When bulk La2O3 (P-3m1) is measured, the band gap is 6.0 eV (indirect, approximate). When a (11-20)-oriented hexagonal lanthanum sesquioxide surface (5.9 Å film) is calculated with DFT (r2SCAN), the calculated bandgap is 2.81 eV.

Experiment gives bulk Cu2GeS3 (Cc) a band gap of 1.59 eV (exciton photoluminescence). We ran DFT (r2SCAN) on a (010)-oriented monoclinic copper germanium sulphide surface (16.7 Å film) and found that its calculated bandgap is 0.70 eV.

We ran HSE06@PBE on the (10-10) surface of Ge3Si (P63mc) (3.4 Å film, hydrogen-capped) and found that its calculated bandgap is 2.51 eV.

When ScAlN2 (P-4m2) is calculated with GW (G0W0@PBEsol), the calculated bandgap is 3.11 eV.